Task: estimate the GGA-PBEsol result for AlBP2 (space group R3m).
Answer: bulk modulus 108 GPa

As measured, AlAs (F-43m) has a volume of 22.67 Å³/atom (diffraction).
Task: estimate the GFN1-xTB (tight binding) result for NiAs-type AlAs (space group P6<sub>3</sub>/mmc) (remark: doubtful: it relaxed to a cell whose proportions differ from the given one's by over 8%).
Answer: volume 17 Å³ per atom